Simulation summary

Task: estimate the r2SCAN+rVV10 result for zinc-blende ZnO (under biaxial strain of +2.25% in the (001) plane, other dimensions fixed).
Answer: energy relative to the unstrained cell 11.03 meV/atom and mean in-plane stress, positive in tension 6.379 GPa

Task: estimate the PBEsol+D3(BJ) result for ordered Ga0.75Al0.25N (space group I-42m, #121).
Answer: electron effective mass 0.22 electron masses

In the lab, unstrained NaCl (Fm-3m) shows a volume of 22.43 Å³/atom (298 K, diffraction).
Task: estimate the PBE+D3(BJ) result for rock-salt NaCl (space group Fm-3m, #225) (-0.8% axial strain in the [110] direction).
Answer: volume 22 Å³ per atom

Q: What does DFT (r2SCAN) give for rock-salt ScSe?
A: The theoretical band gap is 0.0 eV.

Q: What does DFT-PBEsol give for Ta2ZrC3 (space group I4/mmm, #139)?
A: The density of states within about 0.2 eV of the Fermi level is 0.296 states/eV per atom, the Drude plasma energy (mean over directions) is 6.692 eV, the Drude plasma energy (in the basal plane) is 6.604 eV, the Drude plasma energy (along c) is 6.867 eV, the resistivity times mean free path, ρλ (mean over directions) is 9.153 10⁻¹⁶ Ω m² and the resistivity times mean free path, ρλ (in the basal plane) is 9.343 10⁻¹⁶ Ω m².

In the lab, Zr2N2S (P63/mmc) shows an optical gap of 2.9 eV (film, nanostructure, 99 nm, ellipsometry).
Q: What does hybrid DFT (HSE06) give for alpha-Zr2N2S ((0001) biaxial strain, ε = +2%)?
A: The theoretical band gap is 1.5 eV.

Task: estimate the PET-OMAD-S (machine-learned potential) result for BaMg2BiAs (space group C2/m).
Answer: bulk modulus 39 GPa

When SiO2 (amorphous) is measured, the electron mass is 0.5 m_e (film, tunnelling effective mass, thermally grown thin oxide, Fowler-Nordheim tunnelling).
Q: What does DFT (r2SCAN) give for beta-cristobalite SiO2 (space group I-42d, #122) (+1% axial strain in the [001] direction)?
A: The electron effective mass is 0.54 electron masses.

In the lab, unstrained HfN (Fm-3m) shows a volume of 11.53 Å³/atom (diffraction).
Task: estimate the DFT-PBEsol result for δ-HfN ((110) biaxial strain, ε = +2.4%).
Answer: volume 12 Å³ per atom

Task: estimate the PBE+D3(BJ) result for CaC2-type BaO2 (pressurized to 5 GPa).
Answer: theoretical band gap 2.2 eV

Q: What does DFT (r2SCAN) give for 3C-GeC?
A: The energy of mixing from Ge and C in the Fd-3m structure is 326.6 meV/atom.

Q: What does LAK give for GeSSe (space group P3m1, #156) (remark: doubtful: it includes the strain energy of another functional's geometry)?
A: The formation energy is -0.1 eV per atom.

Q: What does PET-OMat-S (machine-learned potential) give for PtAg2Cl6 (space group Fm-3m, #225)?
A: The volume is 24 Å³ per atom.

Measurements on GaP (F-43m) find an electron mobility of 150 cm²/(V s) (zincblende, 300 K) and a hole mobility of 150 cm²/(V s) (300 K, handbook's upper value for pure samples).
Task: estimate the PBEsol on HSE06 bands + SOC result for zinc-blende GaP.
Answer: electron mobility at 300 K (mean over directions) 278.6 cm²/(V s), electron mobility at 300 K (in the strained plane, on average) 278.6 cm²/(V s), electron mobility at 300 K (normal to the strained plane) 278.6 cm²/(V s), hole mobility at 300 K (mean over directions) 237.0 cm²/(V s), hole mobility at 300 K (in the strained plane, on average) 237.0 cm²/(V s) and hole mobility at 300 K (normal to the strained plane) 237.0 cm²/(V s)

Q: What does optB88-vdW give for Ta2Mo3 (space group R-3m)?
A: The density of states within about 0.2 eV of the Fermi level is 0.511 states/eV per atom.

In the lab, LiI (Fm-3m) shows a highest zone-centre phonon of 144 cm⁻¹ (film, far-infrared transmission).
Q: What does DFT-PBE give for NaCl-type LiI (-2% axial strain in the [001] direction) (remark: without LO-TO splitting)?
A: The highest zone-center phonon is 154 cm⁻¹.

Task: estimate the GW (G0W0 from PBE) result for K2Te (space group Fm-3m).
Answer: theoretical smallest direct gap 3.788 eV

Task: estimate the GW (G0W0 from PBE) result for ordered Si0.5Ge0.5 (space group P-3m1, #164).
Answer: theoretical smallest direct gap 0.726 eV

Task: estimate the PET-OMAD-S (machine-learned potential) result for ordered CdTe0.75S0.25 (space group P-43m, #215).
Answer: transverse speed of sound in a polycrystal 1.482 km/s and elastic Debye temperature 157.2 K

Q: What does DFT-PBEsol give for antifluorite Rb2S?
A: The Poisson's ratio (Hill average) is 0.303, the longitudinal speed of sound in a polycrystal is 3.087 km/s, the transverse speed of sound in a polycrystal is 1.642 km/s and the elastic Debye temperature is 162.8 K.

Task: estimate the DFT-PBE result for L12 In3Sc.
Answer: formation energy -0.3 eV per atom

Measurements on unstrained BeS (F-43m) find a band gap of 5.5 eV.
Task: estimate the GW (G0W0 from PBE) result for B3 BeS (-3% axial strain in the [111] direction).
Answer: theoretical band gap 4.1 eV

Experiment gives unstrained InP (F-43m) a density of 4.79 g/cm³ (theoretical density).
Q: What does DFT-PBEsol give for zinc-blende InP (space group F-43m) (+0.75% biaxial strain in the (001) plane)?
A: The density is 4.735 g/cm³, the mean distance to the nearest neighbour is 2.551 Å, the shortest distance from In to its first shell of neighbours is 2.551 Å, the longest distance from In to its first shell of neighbours is 2.551 Å and the strain normal to the (001) plane is -0.837 %.

Experiment gives V (Im-3m) a volume of 13.94 Å³/atom (diffraction).
Task: estimate the DFT (r2SCAN) result for bcc V.
Answer: volume 13 Å³ per atom